First-principles data

According to PBE+D3, cubic ordered Sn₀.₇₅Si₀.₂₅C (space group P-43m, #215) (-0.8% biaxial strain in the (001) plane) has a volume of 14.6 Å^3/atom.
According to PBE+D3(BJ), triclinic MnReS₄ (space group P-1, #2) has a volume of 16.8 Å^3/atom.
At the PET-OMat-S (machine-learned potential) level, orthorhombic CaMgMn₂Bi₄ (space group Pmm2, #25) shows a volume of 26.4 Å^3/atom.
According to rigid-ion Morse (force field), monoclinic MgSiO₃ (space group Cm, #8) (+1.5% biaxial strain in the (100) plane) has a volume of 10.2 Å^3/atom. As measured, unstrained MgSiO3 (Pbca) has a volume of 10.42 Å³/atom (diffraction).
At the PBEsol level, tetragonal SnC₃ (space group P-4m2, #115) shows a volume of 10.1 Å^3/atom.
According to GFN1-xTB (tight binding), CSi7 (space group R3) has a volume of 17.3 Å^3/atom.
At the PBE level, α-cristobalite SiO2 (space group P41212) shows a volume of 15.2 Å^3/atom. In the lab, it shows a volume of 14.11 Å³/atom (10 K, diffraction).
At the PET-OMat-S (machine-learned potential) level, tetragonal RuSn₂ (space group I4/mcm, #140) shows a volume of 20.1 Å^3/atom. In the lab, RuSn2 (I4/mcm) shows a volume of 19.37 Å³/atom (diffraction).